First-principles data

monoclinic TaMoSe4 (Cm), atomically thin sheet, 2 layers thick
functional: LDA (VWN)
density of states within about 0.2 eV of the Fermi energy: 0.601 states/eV per atom

zinc-blende Si0.5Ge0.5
functional: DFT (PBEsol)
unit cell dimension a: 5.540 Å

Y2TaNbO8 (C2), neutral Nb interstitial, 24-atom cell
functional: DFT (PBE)
total spin moment per cell: 1 μ_B
maximum atom-resolved spin moment: 0.509 μ_B

β′-TiNi2Al, (110) surface, 8.3 Å thick layer
functional: PET-OMat-S (machine-learned potential)
surface energy γ: 1.84 J m⁻²

Ge, (001) surface, 13.0 Å thick hydrogen-passivated film
functional: DFT (PBE)
calculated energy band gap: 0.65 eV

B2 PdCu, (110) surface, 12.8 Å thick layer
functional: DFT (r2SCAN)
remark: doubtful
density of states within about 0.2 eV of the Fermi energy: 0.641 states/eV per atom

monoclinic ordered Ge0.5Si0.5O2 (P2)
functional: r2SCAN+D3(BJ)-ATM
remark: doubtful: it includes the strain energy of another functional's geometry
formation energy: -2.40 eV per atom

monoclinic CoAl6 (C2/m), (001) surface, 12.7 Å thick layer
functional: optB88-vdW
remark: doubtful: it includes the strain energy of another functional's geometry
surface energy γ: 0.96 J m⁻²

monoclinic ordered Zn0.875Cd0.125S0.5Se0.375Te0.125 (Pm)
functional: PET-OMAD-S (machine-learned potential)
formation energy: -0.66 eV per atom

orthorhombic PdS2
functional: DFT (LDA)
density of states within about 0.4 eV of the Fermi energy: 0.182 states/eV per atom

chalcopyrite CdSiAs2 (I-42d)
functional: DFT (r2SCAN)
second-order elastic constant C44: 47.57 GPa
ν (Hill average): 0.283
isotropic aggregate VP: 4.771 km s⁻¹
aggregate shear-wave velocity VS: 2.626 km s⁻¹
ΘD (elastic): 302.3 K

AlNi, (110) film, about 10 Å thick, with Ti for the outermost Al
functional: DFT (PBE)
WF: 4.09 eV

monoclinic GeSi2O6 (C2), neutral Si-on-Ge antisite, 36-atom supercell, elemental reference states
functional: DFT (PBE)
remark: doubtful: it includes the strain energy of another functional's geometry
formation enthalpy: -3.91 eV

tetragonal BeNi (P4/mmm), neutral Be-on-Ni antisite, (001)-oriented, in-plane biaxial strain of -0.8%, supercell size 32 atoms
functional: DFT (PBEsol)
density of states within about 0.4 eV of the Fermi energy: 0.399 states/eV per atom

HfZrSSe3 (P3m1), As substituting for Se (site 1 of 3), 1 in 12
functional: PBE+D3(BJ)
remark: doubtful
total spin moment per cell: 0.310 μ_B
maximum atom-resolved spin moment: 0.045 μ_B

rhombohedral AgHF2 (R-3m), (11-20) surface, 7.4 Å thick layer
functional: HSE06@PBE
calculated direct band gap: 3.924 eV

alpha-Sn (Fd-3m), (111) surface, 15.1 Å thick hydrogen-passivated film
functional: PBEsol+D3
calculated energy band gap: 0.00 eV
experiment: bulk Sn (Fd-3m): band gap 0 eV (at an unstated temperature)

orthorhombic Ni6CuIn5 (Pmm2)
functional: DFT (PBE)
remark: doubtful: it includes the strain energy of another functional's geometry
formation energy: -0.08 eV per atom

monoclinic Li2HfO3 (C2/m), (100) surface, 18.7 Å thick layer
functional: DFT (PBEsol)
CBM depth below vacuum: 2.03 eV

tetragonal ordered LiZnAs0.5P0.5 (P-4m2)
functional: HSE06@PBE
calculated energy band gap: 1.63 eV

cubic ordered LiZnAs0.25P0.75 (P-43m)
functional: MACE-MPA-0 (machine-learned potential)
bulk modulus B: 69 GPa

VSi2, (0001)-oriented film, roughly 8 Å in thickness, outermost V sites occupied by Nb
functional: DFT (PBE)
remark: doubtful
WF: 3.69 eV

Mg4SSeTe2 (Pm)
functional: DFT (PBEsol)
unit cell dimension a: 6.987 Å
b-axis length: 4.348 Å
c-axis length: 7.502 Å
density: 3.377 g/cm³
average nearest-neighbor distance: 2.568 Å
β angle of the conventional unit cell: 90.09 degrees

rhombohedral MgScGaO4 (R3m), (11-20) surface, 8.2 Å thick layer
functional: DFT (PBEsol)
remark: doubtful: the cells may differ in a second way, such as a distortion that only some of them made, so their differences needn't come from the stated change
CBM depth below vacuum: 2.68 eV